Calculated properties

Task: estimate the DFT-HSE06 result for monoclinic trizinc bis(orthophosphate) (C2).
Answer: net magnetization 0.0 μ_B/atom

Q: What does r²SCAN+rVV10 give for delafossite cuprous ferrite (R-3m)?
A: The theoretical E_gap is 0.7 eV.
Experiment gives it a band gap of 1.5 eV (delafossite, indirect, approximate).

Task: estimate the a photodiode's simulation (drift-diffusion, with HSE06's gap and carriers and r²SCAN's spectrum) result for chalcopyrite MgSnSb2 (wavelength: 850, thickness: 1000, diameter: 20, bias: 1, gap: HSE06, bands: hse06).
Answer: photodiode cut-off frequency 46.12 GHz, QE (λ = 850 nm) 100 %, bandwidth-efficiency product 45.97 GHz and saturation photocurrent density 3644.2 A/cm²

Q: What does HSE06+D3 give for Mg3SnGe2S6 (P-3m1)?
A: The net magnetization is 0.0 μ_B/atom.

Q: What does r²SCAN+rVV10, without spin-orbit coupling, over all directions give for cubic Ba3Sn2O5S2 (I2_13)?
A: The CBM effective mass is 0.41 mₑ.

Q: What does DFT-r2SCAN give for Hg2MoO4 (Pc)?
A: The theoretical E_P at the smallest direct gap is 0.10 eV.

Task: estimate the DFT-r2SCAN result for Ta2C (Pnnm).
Answer: cell volume per atom 14 Å³/atom
As measured, Ta2C (P-3m1) has a volume of 13.77 Å³/atom (293 K, diffraction).

Q: What does isotropic Eliashberg theory in r²SCAN give for trigonal BaSi2 (P-3m1)?
A: The isotropic Eliashberg T_c is 0.1 K.
When BaSi2 (P-3m1) is measured, the superconducting temperature is 6.8 K (EuGe2 type).